DFT results

* CoNiGeSi (Pmc21), -3% uniaxial strain along [001]: GGA-PBEsol computed band gap 0.00 eV
* trigonal Mg₂ZnO₃ (P3̄m1), -1% uniaxial strain along [0001]: GGA-PBE computed Eg^dir 3.037 eV
* monoclinic ordered PbGe₀.₂₅Sn₀.₇₅ (P2): DFT-LDA (remark: without LO-TO splitting) maximum zone-center phonon frequency (no LO-TO splitting) 194 cm^-1
* La2Ti2O7 (Cmc21), +2.4% shear strain between [010] and [100]: HSE computed Eg^dir 4.583 eV; vs measured: unstrained La2Ti2O7 (P21): optical gap = 4.0 eV
* trigonal In₃PBi₂ (P3m1): r2SCAN+SOC (remark: doubtful: it includes the strain energy of another functional's geometry) heat of formation -0.09 eV/atom
* hexagonal VMoSi (P6̄2m), at 3 GPa: vdW-DF-cx density of states within about 0.2 eV of the Fermi energy 0.495 states/eV per atom
* Mg2Pd3O8 (P63mc), +2.25% shear strain between [1-100] and [0001]: GGA-PBEsol computed band gap 0.81 eV
* rhombohedral AuZn₃ (R3̄m): PET-OMAD-S (machine-learned potential) incompressibility 99 GPa
* CaIrO3 (Cmcm), at 12 GPa: optB88-vdW (remark: doubtful) net magnetic moment μ 0.00 μB per atom; vs measured: CaIrO3 (Cmcm) at ambient pressure: saturation moment per atom = 0.008 μB (polycrystal, 5 K, SQUID magnetometry)
* trigonal ScBP₂ (P3m1): MACE-MPA-0 (machine-learned potential) (remark: doubtful: it relaxed to a cell whose proportions differ from the given one's by over 8%; without LO-TO splitting) maximum zone-center phonon frequency (no LO-TO splitting) 551 cm^-1
* α-quartz SiO₂, -3% biaxial strain in the (0001) plane, other dimensions held: PET-OMat-S (machine-learned potential) energy difference ΔE with respect to the unstrained lattice 7.763 meV/atom, mean biaxial stress (tension positive) -3.176 GPa
* monoclinic ordered Ge₀.₅Si₁.₅C₃ (Cm): rSCAN (remark: doubtful: it includes the strain energy of another functional's geometry) heat of formation 0.54 eV/atom
* tetragonal Sc₂CuS₄ (I4/mmm): SevenNet-0 (machine-learned potential) (remark: without LO-TO splitting) maximum zone-center phonon frequency (no LO-TO splitting) 461 cm^-1
* tetragonal InTe (I4/mcm): r²SCAN heat of formation -0.39 eV/atom; vs measured: formation enthalpy = -17.2 kcal/mol (298 K)
* RbLiTaNbO6 (R3m): GGA-PBEsol heat of formation -2.62 eV/atom
* hexagonal GaP (P6₃/mmc), at 1.5 GPa: rev-vdW-DF2 computed band gap 0.00 eV; vs measured: GaP (zincblende, F-43m) at ambient pressure: band gap = 2.27 eV (300 K)
* GeSiCSn (Cm): PET-OMat-S (machine-learned potential) heat of formation 0.39 eV/atom
* hexagonal ReMo₃S₈ (P6̄m2): GFN1-xTB (tight binding) (remark: doubtful: it relaxed to a cell whose proportions differ from the given one's by over 8%; without LO-TO splitting) maximum zone-center phonon frequency (no LO-TO splitting) 403 cm^-1
* Zn2SSe (P3m1): GGA-PBE heat of formation -0.75 eV/atom
* orthorhombic InAl₂P₃ (Pmm2), -2.4% biaxial strain in the (010) plane: MACE-MPA-0 (machine-learned potential) volume 21.9 Å3/atom
* orthorhombic VRuO₄ (Cmmm), +2.4% uniaxial strain along [001], other dimensions held: r²SCAN (remark: doubtful: it includes the strain energy of another functional's geometry) energy difference ΔE with respect to the unstrained lattice 12.94 meV/atom
* orthorhombic ordered PbS₀.₅Se₀.₅ (Amm2): rev-vdW-DF2 electron effective mass m* 0.14 m_0
* orthorhombic ordered MgS₀.₂₅Se₀.₅Te₀.₂₅ (Amm2): PET-OMAD-S (machine-learned potential) volume 26.8 Å3/atom
* Heusler AuCuZn2 (Fm-3m), +2% uniaxial strain along [111]: GGA-PBE volume 14.7 Å3/atom; vs measured: unstrained AuCuZn2 (Fm-3m): volume = 14.26 Å³/atom (diffraction)
* tetragonal CuO (P4/nmm), on the lattice of SnO: r2SCAN+rVV10 density of states within about 0.4 eV of the Fermi energy 0.447 states/eV per atom
* trigonal Ge₂SbInSe₅ (P3m1): DFT-LDA mh* (harmonic average over directions) 0.241 m_0
* rhombohedral AsSbI₆ (R3): PET-MAD-S 1.6+D3(BJ) (machine-learned potential) incompressibility 13 GPa
* rhombohedral LiAgTaNbO₆ (R3): HSE06@PBE computed Eg^dir 4.093 eV
* rhombohedral Al₂O₃ (R3̄): r²SCAN average high-frequency dielectric constant 2.974, mean long-wavelength refractive index 1.724, extraordinary minus ordinary refractive index -0.038; vs measured: Al2O3 (R-3c): electronic permittivity = 3.1 (single crystal, 300 K); Al2O3 (corundum, R-3c): size of the birefringence = 0.008 (ruby and sapphire varieties); Al2O3 (phase not stated): refractive index = 1.75 (293 K)
* orthorhombic Ba₂CaHf₃O₉ (Amm2), +2.4% uniaxial strain along [100]: GGA-PBE computed band gap 3.54 eV
* ordered W₀.₅Mo₀.₅S₂, two-dimensional crystal, +1.5% uniaxial strain along a shortest lattice vector: GFN1-xTB (tight binding) electron effective mass m* 0.48 m_0
* orthorhombic Tl₂PbSnIBr₅ (Pmmm): MACE-MPA-0 (machine-learned potential) (remark: without LO-TO splitting) maximum zone-center phonon frequency (no LO-TO splitting) 174 cm^-1